DFT results

* SnSSe in P-3m1, no. 164, -2.4% biaxial strain in the (0001) plane, other dimensions held: vdW-DF-cx computed smallest direct gap 1.043 eV
* Ti2LaNaO6 in P4/mmm, no. 123, +1.6% uniaxial strain along [110]: TASK computed smallest direct gap 2.931 eV
* ordered WS1.25Se0.75 in Pm, no. 6, Pm order with 35% unlike pairs: LDA computed smallest direct gap 1.097 eV
* AlInO3 in P6_3/mmc, no. 194: rev-vdW-DF2 computed smallest direct gap 2.640 eV
* NaLiTaNbO6 in R3, +0.5% uniaxial strain along [1-100]: PBE0@PBE computed smallest direct gap 5.784 eV
* ZrSe2 in P4_2/nmc, no. 137: GW (G0W0@LDA) computed smallest direct gap 0.767 eV; vs lab value: ZrSe2 (P-3m1): smallest direct gap = 1.61 eV
* ordered MgS0.8Te0.2 in I-4m2, no. 119: PBE computed smallest direct gap 1.920 eV
* NaCl-type RbBr: r2SCAN computed smallest direct gap 4.887 eV; vs lab value: band gap = 7.4 eV (rocksalt)
* In2CdSe4 in P-42m, no. 111: PBEsol computed smallest direct gap 0.882 eV; vs lab value: smallest direct gap = 1.72 eV (pseudocubic, 300 K, optical)
* LiAlSn2O6 in R3: r2SCAN computed smallest direct gap 3.342 eV
* In2B3N3P2 in Cm, no. 8: PBE computed smallest direct gap 0.675 eV
* In3GaSe4 in P3m1, -1% biaxial strain in the (10-10) plane: PBE+D3(BJ) computed smallest direct gap 0.238 eV
* GeSi11 in P-4m2, no. 115, +3.6% biaxial strain in the (001) plane: HSEsol (remark: doubtful: the step to a band edge, which was taken from another method's bands, may not hold here) computed smallest direct gap 0.584 eV
* MoSeTe, 2D slab: HSE06 computed smallest direct gap 1.718 eV
* Al3Ga3In2N8 in Pm, no. 6, -0.5% biaxial strain in the (100) plane: PBE0@PBE computed smallest direct gap 3.333 eV
* antifluorite Mg2Si: HSE06@PBE computed smallest direct gap 2.586 eV; vs lab value: smallest direct gap = 2.1 eV (fluorite, Γ15 to Γ1 transition, from optical spectra)